First-principles data

chalcopyrite copper gallium sulfide [I-42d] was studied in Boltzmann equation in r2SCAN, where its ratio of coherence conductivity κc to total lattice thermal conductivity κL at 300 K (BTE with the r2SCAN functional) equals 1.51 %, its ratio of κL in the most conductive direction to that in the least conductive at 300 K (Boltzmann transport, r²SCAN) equals 1.13, its lowest directional κL at 300 K (r2SCAN, phonon BTE) equals 10.67 W m⁻¹ K⁻¹, its average phonon linewidth-to-frequency ratio at 300 K from the Boltzmann transport equation with r2SCAN equals 2.78 % and its directionally averaged lattice contribution to the thermal conductivity at 300 K (DFT, r2SCAN) equals 11.14 W m⁻¹ K⁻¹. When CuGaS2 (I-42d) is measured, the thermal conductivity is 9.3 W/(m K) (295 K).

TlGeF3 [P1] was studied in r2SCAN, static, by perturbation theory, where its powder d_eff in the static limit equals 4.32 pm/V and its maximum static SHG coefficient for parallel polarizations equals 9.82 pm/V.

Fe7InN2 [Fm-3m] was studied in Meep, on r2SCAN, where its contrast for dense lines and spaces on the mask equals 92.6 % and its mask-induced best-focus difference between two pitches equals 9.5 nm.

Within r²SCAN, the (112) face of YRh2B2C [I4/mmm] is found to have a specific surface energy of 1.71 J/m^2.